First-principles data

Ag2Ga3 (P-3m1) by DFT (PBE) => energy of formation 0.05 eV per atom
Cu3Au-type HfRh3 by MACE-MPA-0 (machine-learned potential) => energy of formation -0.76 eV per atom
Mg3ZnF8 (#71) by DFT (PBEsol) => energy of formation -3.25 eV per atom
TiTaSi2 (#123) by DFT (PBEsol) => energy of formation -0.38 eV per atom
TiAl (Pnma) by DFT (PBEsol) => energy of formation -0.39 eV per atom [expt.: TiAl (P4/mmm): formation enthalpy -73 kJ/mol (from fcc Al and alpha-Ti)]
NaLiCo2O4 (#166), 1/1 superlattice by DFT (PBE) => energy of formation -1.40 eV per atom
Zr3WN4 (#221) by PET-OMat-S (machine-learned potential) => energy of formation -1.30 eV per atom
AgCuSn2 (#164) by DFT (PBE) => energy of formation 0.00 eV per atom
CdHgSe2 (P-4m2) by DFT (PBEsol) => energy of formation -0.38 eV per atom
TaSiC2 (#156) by MACE-MPA-0 (machine-learned potential) => energy of formation 0.03 eV per atom
CdHgSeTe (#156) by PET-OMAD-S (machine-learned potential) => energy of formation -0.29 eV per atom
hafnium germanate (#65) by DFT (PBEsol) => energy of formation -2.65 eV per atom
zinc-blende aluminium antimonide by DFT (PBE) => energy of formation -0.20 eV per atom [expt.: formation enthalpy -50.2 kJ/mol (zincblende, 300 K)]
wurtzite cadmium(II) telluride by BLYP => energy of formation -0.48 eV per atom [expt.: CdTe (cubic, F-43m): formation enthalpy -100.8 kJ/mol (298 K)]
MgCdSe2 (#166) by DFT (PBEsol) => energy of formation -0.84 eV per atom
Rb2HgO2 (#139) by DFT (LDA) => energy of formation -1.20 eV per atom
D019 ZrNi3 (#194) by PET-OMat-S (machine-learned potential) => energy of formation -0.47 eV per atom
Sn3Si5 (P-4m2) by DFT (LDA) => energy of formation 0.13 eV per atom
ZrVC2 (#166) by PET-OMAD-S (machine-learned potential) => energy of formation -0.67 eV per atom
GaAl2P3 (#119) by DFT (PBE) => energy of formation -0.57 eV per atom
B2 NiGa (Pm-3m) by DFT (PBE) (remark: doubtful: it includes the strain energy of another functional's geometry) => energy of formation -0.30 eV per atom [expt.: formation enthalpy -89.81 kJ/mol (powder, 298 K, direct synthesis calorimetry)]
Hf3TiN4 (Pm-3m) by DFT (r2SCAN) => energy of formation -1.88 eV per atom
InGa2P2As (#156) by PET-OMat-S (machine-learned potential) => energy of formation -0.31 eV per atom
TaNbB2 (#123) by BLYP (remark: doubtful: it includes the strain energy of another functional's geometry) => energy of formation -0.60 eV per atom